crystal  symmetry  system  functional  remark  result  experimental value
AgAuCu3Al5  Cm  -1% biaxial strain in the (100) plane  DFT (PBE)  -  lattice constant a 12.39 Å; lattice constant b 4.142 Å; lattice constant c 7.285 Å; density 6.785 g/cm³; mean distance to the nearest neighbour 2.503 Å; shortest distance from Al to its first shell of neighbours 2.419 Å  -
wurtzite cadmium selenide  P63mc  -  SCAN  doubtful: the differences between the cells may be largely numerical noise or rounding; without LO-TO splitting  highest zone-center phonon 186 cm⁻¹  -
rutile (titanium dioxide)  -  biaxial ε∥ = +2.4%, (110) plane  DFT (PBE)  -  lattice constant a 4.683 Å; lattice constant c 3.036 Å; density 3.985 g/cm³; mean distance to the nearest neighbour 1.986 Å; shortest distance from Ti to its first shell of neighbours 1.972 Å; longest distance from Ti to its first shell of neighbours 2.064 Å  unstrained TiO2 (rutile, P42/mnm): a = 4.58 Å, density 4.26 g/cm³ (white pigment)
La2NBr3  Ibam  at 3 GPa  r2SCAN meta-GGA  -  computed band gap 3.40 eV  -
aluminum indium nitride (Al2InN3)  P-3m1  -  PBEsol+D3  -  electron effective mass 0.35 electron masses  -
cadmium tin nitride (CdSnN2)  R3m  -  DFT (PBE)  -  density of states within about 0.2 eV of the Fermi level 0.169 states/eV per atom; mean Fermi velocity 1.945 10⁵ m/s  -
ZnCdSSe  P3m1  P = 4 GPa  DFT-LDA  -  lowest optical phonon at the zone centre (negative if imaginary) 35.56 cm⁻¹  -
cubic copper nitride  -  -2.4% uniaxial deformation along [001]  PET-MAD-S 1.6 (machine-learned potential)  -  energy relative to the unstrained cell 6.820 meV/atom; uniaxial stress, positive in tension -6.937 GPa  -
InPO4  Pnma  -1.2% uniaxial strain along [010]  PBE0@PBE  -  computed band gap 5.68 eV  unstrained InPO4 (Cmcm): band gap 3.8 eV
MgAgAs-type SnAuLu  -  P = 2 GPa  r2SCAN meta-GGA  -  volume 23.6 Å³ per atom  SnAuLu (F-43m) at ambient pressure: volume 23.58 Å³/atom (diffraction)
2H-Si0.5Ge0.5  -  -2.25% uniaxial deformation along [1-100]  DFT (PBEsol)  doubtful: the cells may be in different spin or electronic states, so their differences needn't come from the stated change; without LO-TO splitting  highest zone-center phonon 412 cm⁻¹  Si0.5Ge0.5 (diamond-type random alloy, Fd-3m): highest zone-centre phonon 490 cm⁻¹ (film, 300 K, Raman scattering)
Fe3GaN  Pm-3m  -  DFT (PBE)  -  density of states within about 0.2 eV of the Fermi level 0.574 states/eV per atom; spin polarisation near the Fermi level -22.90 %; largest spin moment on one atom 1.928 μB  -
lead aluminum telluride (PbAl2Te4)  I422  -  DFT (PBEsol)  -  bulk modulus 32 GPa  -
sodium silver fluoride (Na3Ag2F5)  Immm  -2% uniaxial deformation along [001]  DFT (PBE)  -  lattice constant a 3.412 Å; lattice constant b 4.880 Å; lattice constant c 17.11 Å; density 4.428 g/cm³; mean distance to the nearest neighbour 2.372 Å; shortest distance from Na to its first shell of neighbours 2.303 Å  -
LiPSe2  Cc  +2.4% biaxial strain in the (100) plane  WC  -  computed smallest direct gap 1.098 eV  -
AgCuIn2  P4mm  -  DFT-LDA  -  volume 18.6 Å³ per atom  -